Compound; Symmetry; Case; Theory; Remark; Result; lab value
Be12Mn; I4/mmm; -; PBEsol; -; magnetization M 0.1 μB/atom; -
Cd2PbSe3; I-4m2, tetragonal; -; MS2; -; formation enthalpy -0.4 eV/atom; -
WNi2; I4/mmm; -; PET-OMat-S (machine-learned potential); -; formation enthalpy 0.0 eV/atom; -
pyrochlore Pb2Nb2O7; -; -; PBEsol; -; calculated band gap Eg 1.1 eV; -
diamond (C); -; ε_[001] = -2%, uniaxial; vdW-DF-cx; -; average volume per atom 6 Å3/atom; unstrained C (Fd-3m): volume 5.67 Å³/atom (323 K, diffraction)
alpha-alane (AlH3); -; -; PBEsol; doubtful: it includes the strain energy of another functional's geometry; formation enthalpy -0.1 eV/atom; formation enthalpy -11.42 kJ/mol (α, 298 K)
TaSi6C5Ge2; R3m, rhombohedral; -; GFN1-xTB (tight binding); -; average volume per atom 15 Å3/atom; -
AlN; P-6m2, hexagonal; -; PBE; -; relative energy vs. the sphalerite-type polymorph 793.6 meV atom⁻¹; -
CuGa; Pm-3m; -; PBE; doubtful: it includes the strain energy of another functional's geometry; formation enthalpy 0.1 eV/atom; -
CoRu; P4/nmm, tetragonal; -; PBEsol; -; "c-axis Drude plasma frequency 6.584 eV; mean ρ0 × λ over crystal directions 4.249 10⁻¹⁶ Ω m²; basal-plane ρλ 3.783 10⁻¹⁶ Ω m²; product of resistivity and electron mean free path along the c direction 5.639 10⁻¹⁶ Ω m²"; -
Zr2TiN3; C2/m, monoclinic; ε_[010] = -0.8%, uniaxial; PBE; -; "longest N–neighbour distance in the first coordination sphere 2.303 Å; average Poisson strain 0.210 %"; -
In5SbSe9; -; 2D sheet; LAK; doubtful: it includes the strain energy of another functional's geometry; formation enthalpy -0.5 eV/atom; -
BaSrMn2O6; P-6m2, hexagonal; in the ferromagnetic phase; SCAN; -; magnetization M 0.6 μB/atom; -
EuAu2B2; Fddd, orthorhombic; -; PBE+U; -; average volume per atom 17 Å3/atom; -
Zn2NI; -; 2D sheet; LAK; -; calculated band gap Eg 1.1 eV; -
MnCr2Co; P3m1, trigonal; -; LDA (VWN); -; "DOS near EF (about ±0.2 eV) 1.395 states/eV per atom; average Fermi velocity 2.286 10⁵ m/s"; -
LiZr2NiIn; Cmmm, orthorhombic; biaxially strained by -0.5% in the (001) plane; PBE; -; (001) out-of-plane strain 0.549 %; -
WTi3O8; C222, orthorhombic; biaxially strained by +1.5% in the (010) plane; SevenNet-l3i5 (machine-learned potential); -; average volume per atom 12 Å3/atom; -
HfGeO4; I-4m2, tetragonal; at the lattice parameters of HfTiO4; PBE; -; "modulus of rigidity (Hill average) 59.43 GPa; VRH Young's modulus 157.6 GPa; elastic stiffness c11 264.8 GPa; elastic stiffness c12 76.08 GPa; elastic stiffness c13 111.7 GPa"; -
PdCrO2; C2/m, monoclinic; ε_[010] = -1.5%, uniaxial; PBE; -; "a 5.023 Å; lattice parameter b 2.932 Å; lattice parameter c 6.341 Å; mass density 7.007 g/cm3; nearest-neighbor distance averaged over all atoms 1.987 Å; min. Cr–1NN distance 1.974 Å"; -
alpha-Si3N4; -; -; GFN1-xTB (tight binding); -; conduction-band effective mass 0.86 mₑ; Si3N4 (amorphous): electron mass 0.5 m_e (film, approximate value)
LaCoPtSi2; I-4m2, tetragonal; -; r2SCAN; -; magnetization M 0.2 μB/atom; -
2H-WSe2; P63/mmc; +1% uniaxial strain along [11-20]; PBE+D3(BJ); -; calculated lowest direct band-gap energy E_dir 1.512 eV; unstrained WSe2 (P63/mmc): smallest direct gap 1.69 eV (0 K, reflectance of the A exciton)
YScInN3; P3m1, trigonal; -; r2SCAN+rVV10; -; K0 190 GPa; -
YSc2Al2As5; R3m; -; r2SCAN; -; DOS near EF (about ±0.2 eV) 0.130 states/eV per atom; -
BaMgTe4; P2_1/c, monoclinic; -; PBE; -; mean bond length between the Ba site and its 6 nearest neighbours 3.526 Å; -
SnO; Cmc2_1, orthorhombic; external pressure of 6 GPa; optB88-vdW; -; calculated band gap Eg 0.9 eV; SnO (P4/nmm) at ambient pressure: band gap 0.7 eV
Rb2Fe2P2O9; P-1, triclinic; -; PBE+U; -; average volume per atom 18 Å3/atom; -
CoCr2O4; F-43m, cubic; biaxially strained by -1.5% in the (111) plane; r2SCAN; -; average volume per atom 10 Å3/atom; unstrained CoCr2O4 (Fd-3m): volume 10.34 Å³/atom (diffraction)
CdF2; -; sheet, +3.2% uniaxial strain along a shortest lattice vector; PBEsol; -; conduction-band effective mass 0.55 mₑ; -
CdSb; P4/mmm, tetragonal; -; SCAN; doubtful; average Fermi velocity 10.42 10⁵ m/s; -
ScFeGe; P-62m, hexagonal; -; r2SCAN; -; magnetization M 0.9 μB/atom; -